DFT results

* CuCrS2 in R3m: DFT-r2SCAN atomic volume 16.3 Å^3/atom [expt.: volume = 16.20 Å³/atom (4 K, diffraction)]